compound & case & expt. & functional & average volume per atom [A^3/atom] \\
\hline
rhombohedral aluminum carbide & +3% biaxial strain parallel to (0001) & unstrained Al4C3 (R-3m): volume 11.42 Å³/atom (diffraction) & DFT-r2SCAN & 12.0 \\